Simulation summary

GdAlO3 perovskite (Pnma) by revPBE => formation energy per atom -3.07 eV per atom [experiment: formation enthalpy = -3.7001 eV/atom (perovskite, 298 K)]
TlAsSe₂ (P2₁/c, no. 14) by LAK (remark: it relaxed far from the starting structure) => formation energy per atom -0.32 eV per atom
B2 TiCo (Pm-3m) by vdW-DF3-opt2 => formation energy per atom -0.42 eV per atom [experiment: formation enthalpy = -82.6 kJ/mol (298 K, direct synthesis calorimetry)]
FeO (iron oxide) (Fm-3m, no. 225) by PBEsol => formation energy per atom -0.89 eV per atom [experiment: formation enthalpy = -1.41 eV/atom]